Calculated properties

orthorhombic MnP by r2SCAN+rVV10 => E_form -0.60 eV atom⁻¹ [experimental value: formation enthalpy = -103.9 kJ/mol (powder)]
PdTaBO₆ (#13) by r2SCAN meta-GGA => calculated VBM–CBM gap 1.40 eV
Si₂Se₃ (#5) by r2SCAN+rVV10 => D_calc 3.70 g/cm3, energy above the convex hull of competing phases 37 meV per atom, E_coh per atom 3.96 eV atom⁻¹
anatase-type ZrO₂ (#141) by r2SCAN meta-GGA => bulk modulus K 185 GPa [experimental value: ZrO2 (ZrO2 type, 7-coordinated, P21/c): bulk modulus = 210 GPa]
MnCoB₄ (#31) by r2SCAN meta-GGA => D_calc 6.05 g/cm3, energy above the convex hull of competing phases 106 meV per atom, E_coh per atom 5.63 eV atom⁻¹
Y₂RuO₆ (#61) by r2SCAN meta-GGA => D_calc 5.43 g/cm3, energy above the convex hull of competing phases 27 meV per atom, E_coh per atom 6.11 eV atom⁻¹
Y₂Mn₃Se₃Br₆ (#161) by HSE06 hybrid DFT => calculated smallest direct gap 2.61 eV
ZnGaSe₂ (#6) by r2SCAN+rVV10 => calculated VBM–CBM gap 1.07 eV
MnGa4 (Im-3m), (211) surface by r2SCAN meta-GGA => γ_surf 1.23 J/m2
Ni₄AgZn₄Al (#123) by r2SCAN+rVV10 => G 44 GPa, elastic modulus (E) 121 GPa
LuHfCo₄ (#216) by r2SCAN meta-GGA => net magnetic moment μ 0.68 μB/atom
Cs4TeS5 (P21/m) by r2SCAN meta-GGA => E_form -0.94 eV atom⁻¹